DFT results

Task: estimate the r²SCAN result for an As-on-C substitution (As$_\text{C}$) in H$_{3}$Sn$_{2}$PCO$_{3}$Cl$_{2}$ (P-1, triclinic) (1 of 4 replaced).
Answer: theoretical maximum gap around the Fermi energy 1.634 eV and theoretical electronic gap between occupied and empty levels 0.762 eV

Task: estimate the HISS result for an isolated sheet of germanium diarsenide.
Answer: theoretical maximum gap around the Fermi energy 2.194 eV and theoretical electronic gap between occupied and empty levels 2.194 eV

Q: What does DD-r²SCANH give for an As-on-P substitution (As$_\text{P}$) (site 2 of 3) in SrP$_{2}$ (P2$_{1}$/c, monoclinic) (1 of 24 replaced)?
A: The theoretical maximum gap around the Fermi energy is 1.585 eV and the theoretical electronic gap between occupied and empty levels is 1.585 eV.
In the lab, undoped SrP2 (P21/c) shows a band gap of 1.3 eV (UV-vis spectroscopy).

Q: What does HSE give for a Ru-on-Al substitution (Ru$_\text{Al}$) in 3R-copper aluminum dioxide (1 of 7 replaced)?
A: The theoretical maximum gap around the Fermi energy is 2.154 eV, the theoretical electronic gap between occupied and empty levels is 2.154 eV, the total spin moment m$_{s}$ of the cell is 1 Bohr magnetons and the largest on-site spin moment is 0.732 Bohr magnetons.

Task: estimate the N12 result for a Se-on-Fe substitution (Se$_\text{Fe}$) in α-bismuth iron oxide (1 of 8 replaced) (remark: doubtful: the moment doesn't fit the electron count, so bands are partly filled on this k-mesh).
Answer: theoretical maximum gap around the Fermi energy 0.527 eV and theoretical electronic gap between occupied and empty levels 0.000 eV

Task: estimate the GW (G0W0@r²SCAN) result for a Sb-on-As substitution (Sb$_\text{As}$) in GeAs$_{2}$Te$_{4}$ (R-3m, rhombohedral) (1 of 8 replaced).
Answer: theoretical maximum gap around the Fermi energy 0.469 eV and theoretical electronic gap between occupied and empty levels 0.469 eV

Q: What does LDA give for zirconium triselenide (P2$_{1}$/m, monoclinic)?
A: The theoretical maximum gap around the Fermi energy is 0.283 eV and the theoretical electronic gap between occupied and empty levels is 0.283 eV.
Experiment gives it an optical gap of 1.25 eV (ZrSe3 type).

Task: estimate the HSE result for a neutral Li interstitial in B5N4P (Imm2) (70-atom cell).
Answer: theoretical maximum gap around the Fermi energy 1.172 eV and theoretical electronic gap between occupied and empty levels 0.000 eV

Task: estimate the GGA-PBEsol result for a Zn-on-Ga substitution (Zn$_\text{Ga}$) (site 1 of 2) in ScGa$_{3}$Al$_{2}$N$_{6}$ (P-4m2, tetragonal) (1 of 12 replaced) (remark: doubtful).
Answer: theoretical maximum gap around the Fermi energy 2.207 eV

Task: estimate the HSE result for a Li-on-Na substitution (Li$_\text{Na}$) (site 2 of 2) in KNa$_{2}$BiBr$_{6}$ (R3, rhombohedral) (1 of 6 replaced).
Answer: theoretical maximum gap around the Fermi energy 4.374 eV and theoretical electronic gap between occupied and empty levels 4.374 eV

Q: What does HSE give for a Sb-on-Ni substitution (Sb$_\text{Ni}$) in BaH$_{2}$Ni$_{3}$V$_{2}$O$_{10}$ (R-3m, rhombohedral) (1 of 6 replaced) (remark: not the ground state; doubtful: the moment doesn't fit the electron count, so bands are partly filled on this k-mesh)?
A: The theoretical maximum gap around the Fermi energy is 0.253 eV, the theoretical electronic gap between occupied and empty levels is 0.000 eV, the total spin moment m$_{s}$ of the cell is 8 Bohr magnetons and the largest on-site spin moment is 1.709 Bohr magnetons.

Q: What does evGW0@r²SCAN give for a neutral K-on-Rb antisite (next to 4 Bi, 1 Cs, 3 K and 3 Rb) in CsRb3K2Bi2 (P3m1) (32-atom cell)?
A: The theoretical maximum gap around the Fermi energy is 0.332 eV and the theoretical electronic gap between occupied and empty levels is 0.332 eV.

Task: estimate the M06-SX result for Ag3SbF12 (P-1).
Answer: theoretical maximum gap around the Fermi energy 1.693 eV and theoretical electronic gap between occupied and empty levels 0.100 eV

Q: What does r²SCAN+D3(BJ) give for Cs$_{2}$LiRhCl$_{6}$ (P-3m1, trigonal)?
A: The theoretical maximum gap around the Fermi energy is 2.091 eV and the theoretical electronic gap between occupied and empty levels is 2.091 eV.

Q: What does HSE give for Cl substituting for Br in vacancy-ordered double perovskite Cs2TeBr6 (Fm-3m) (1 in 24)?
A: The theoretical maximum gap around the Fermi energy is 2.646 eV and the theoretical electronic gap between occupied and empty levels is 2.646 eV.
Experiment gives undoped Cs2TeBr6 (Fm-3m) an optical gap of 2.2 eV (optical).

Q: What does vdW-DF-C09 give for rhombohedral BiInRb2I6 (No. 146)?
A: The theoretical maximum gap around the Fermi energy is 1.309 eV and the theoretical electronic gap between occupied and empty levels is 1.309 eV.

Q: What does sX-LDA give for an isolated sheet of Hf$_{4}$ZrSe$_{8}$Te$_{2}$?
A: The theoretical maximum gap around the Fermi energy is 0.206 eV and the theoretical electronic gap between occupied and empty levels is 0.206 eV.

Q: What does HSE give for CdZn$_{7}$O$_{8}$ (Amm2, orthorhombic)?
A: The theoretical maximum gap around the Fermi energy is 2.215 eV and the theoretical electronic gap between occupied and empty levels is 2.215 eV.

Task: estimate the mBEEF result for a neutral S-site vacancy (V$_\text{S}$) (site 3 of 5) in Cd$_{6}$S$_{5}$Te (Cm, monoclinic) (36-atom supercell).
Answer: theoretical maximum gap around the Fermi energy 1.463 eV and theoretical electronic gap between occupied and empty levels 1.463 eV

Q: What does DD-PBE0 give for a Bi-on-Si substitution (Bi$_\text{Si}$) in thortveitite-type scandium pyrosilicate (1 of 8 replaced) (remark: doubtful)?
A: The theoretical maximum gap around the Fermi energy is 3.006 eV.

Q: What does GGA-PBEsol give for a Fe-on-Ga substitution (Fe$_\text{Ga}$) (site 1 of 2) in InGaP$_{2}$ (P1, triclinic) (1 of 8 replaced) (remark: doubtful: the moment doesn't fit the electron count, so bands are partly filled on this k-mesh)?
A: The theoretical maximum gap around the Fermi energy is 0.285 eV and the theoretical electronic gap between occupied and empty levels is 0.000 eV.
Measurements on undoped InGaP2 (phase not stated) find a band gap of 1.8 eV.

Q: What does HSE give for SrLa$_{2}$HfO$_{6}$ (R3, rhombohedral)?
A: The theoretical maximum gap around the Fermi energy is 5.685 eV and the theoretical electronic gap between occupied and empty levels is 5.685 eV.

Q: What does HSE give for Ge2As2Te5 (P-3m1)?
A: The theoretical maximum gap around the Fermi energy is 0.518 eV and the theoretical electronic gap between occupied and empty levels is 0.518 eV.

Q: What does HSE give for a K-on-Sr substitution (K$_\text{Sr}$) in BaSrNCl (R3m, rhombohedral) (1 of 7 replaced)?
A: The theoretical maximum gap around the Fermi energy is 1.974 eV, the theoretical electronic gap between occupied and empty levels is 0.219 eV, the total spin moment m$_{s}$ of the cell is 1 Bohr magnetons and the largest on-site spin moment is 0.233 Bohr magnetons.